Simulation summary

* ordered Hg0.5Zn0.5S2C2N2 (I-4): r2SCAN meta-GGA volume 20 Å³ per atom [experiment: volume 19.51 Å³/atom (293 K, diffraction)]
* Rb3BO3 (rubidium orthoborate) (P-62m): rev-vdW-DF2 volume 55 Å³ per atom